Computed values

compound  symmetry  experiment  theory  remark  E_f [eV per atom]
Nb4Te3  R-3m  -  PET-OMat-S (machine-learned potential)  -  0.08
antiperovskite ZnFe3N  -  -  revPBE  doubtful: it includes the strain energy of another functional's geometry  -0.16
Sr2NiMoO6  Fm-3m  Sr2NiMoO6 (I4/m): formation enthalpy = -2418 kJ/mol, or -2.506 eV/atom (powder, 298.15 K, drop solution calorimetry)  PBE  doubtful: it includes the strain energy of another functional's geometry  -2.18
HfZrSi2O8  C222  -  SevenNet-0 (machine-learned potential)  -  -2.85
Zr4CdAlC2  P-6m2  -  MACE-MPA-0 (machine-learned potential)  -  -0.64
SiSn  P63/mmc  -  MACE-MPA-0 (machine-learned potential)  -  0.40
Sc2AlInN4  Pmm2  -  PET-OMat-S+D3(BJ) (machine-learned potential)  -  -1.27
Al2PdLi  Fm-3m  -  LDA  -  -0.69